Simulation summary

PBE+D3(BJ) predicts that a neutral S vacancy in 2H-MoS2 (space group P63/mmc) (under +1% of biaxial strain in the (0001) plane, 24-atom cell, Mo-rich) has a formation energy of 1.91 eV.

r2SCAN predicts that CdI2-type hafnium diselenide has a calculated widest gap near the Fermi level of 0.594 eV and a calculated gap between filled and empty levels of 0.594 eV. In the lab, HfSe2 (P-3m1) shows a band gap of 1.1 eV.

LDA predicts that a free-standing 2D crystal of Al3BN4 has an ionization energy of 5.59 eV.

PBE predicts that a (111) slab of cuprite (copper(I) oxide) (film 9.8 angstroms in thickness) has an electron affinity of 4.38 eV. In the lab, Cu2O (cuprite, Pn-3m) shows an electron affinity of 3.1 eV (300 K, approximate value).

LDA gives cubic ferrous oxide (space group Fm-3m, cubic) a magnetic moment of 2.00 μB per atom.

AM05 gives monoclinic FeRu2Co3Ni6 (space group Cm, monoclinic) (remark: doubtful: it includes the strain energy of another functional's geometry) a formation energy of 0.08 eV per atom.

RPBE+D3 predicts that a free-standing 2D crystal of monoclinic CdZnCl4 (space group C2/m, monoclinic) (layer count 2) has a calculated smallest direct gap of 4.106 eV.

PBE predicts that neutral V_P in rhombohedral Li2TaPO6 (space group R3, rhombohedral) (40-atom supercell) (remark: doubtful) has a net spin moment of the cell of 0.000 μB and a largest spin moment on one atom of 0.000 μB.

HSE06@PBE gives a (10-10)-oriented slab of gallium(III) nitride (thickness ≈ 8 Å) a calculated smallest direct gap of 2.876 eV.

PBE gives tetragonal K2AlInTe4 (space group I-42m, tetragonal) a formation energy of -0.77 eV per atom.

optB86b-vdW predicts that ZrSnHf2Si4O16 (space group Immm) (remark: doubtful: it includes the strain energy of another functional's geometry) has an energy of mixing from SnHfSi2O8 and ZrHfSi2O8 in the Cmmm structure of -0.364 meV/atom.

non-SCC DFTB (tight binding) gives the (10-10) surface of SiC (space group P63/mmc) (10.0 Å film) a surface energy of 1.43 J/m². In experiments on SiC (hexagonal, P63mc), the mean surface energy is 3 J/m².

MACE-MPA-0 (machine-learned potential) predicts that tetragonal CoCdAs (space group P4/nmm, tetragonal) has a volume of 17.0 Å³ per atom.

PBEsol gives cubic Be4NiSi (space group F-43m, cubic) a lattice constant a of 5.930 Å.

Stillinger-Weber (force field) predicts that rhombohedral Cd2Zn3S3Se2 (space group R3m, rhombohedral) has a lowest optical phonon at the zone centre (negative if imaginary) of 49.42 cm⁻¹.

LDA gives ε-Au3In a density of states within about 0.2 eV of the Fermi level of 0.307 states/eV per atom.